{"compound": "Ni2WTi3", "space_group": "P4/mmm", "method": "GGA-PBEsol", "volume [Å³/atom]": 14.0}
{"compound": "BiInMnZr6", "space_group": "P-6", "method": "r²SCAN", "volume [Å³/atom]": 21.9}
{"compound": "Bi2MgF12", "space_group": "P-1", "method": "PET-MAD-S 1.6+D3(BJ) (machine-learned potential)", "volume [Å³/atom]": 13.5}
{"compound": "GaAlAgPd6", "space_group": "Fmm2", "method": "MACE-MPA-0 (machine-learned potential)", "volume [Å³/atom]": 15.3}
{"compound": "FeNi5P", "space_group": "P4/mmm", "method": "GGA-PBEsol", "volume [Å³/atom]": 11.0}
{"compound": "NaH3Si2O6", "space_group": "Fdd2", "method": "GGA-PBEsol", "volume [Å³/atom]": 10.9, "expt.": "volume 10.89 Å³/atom (diffraction)"}
{"compound": "CdN6", "space_group": "C2", "method": "PET-OMAD-S (machine-learned potential)", "volume [Å³/atom]": 14.8}
{"compound": "GaZr3C", "space_group": "Cmcm", "method": "SevenNet-l3i5 (machine-learned potential)", "volume [Å³/atom]": 18.0}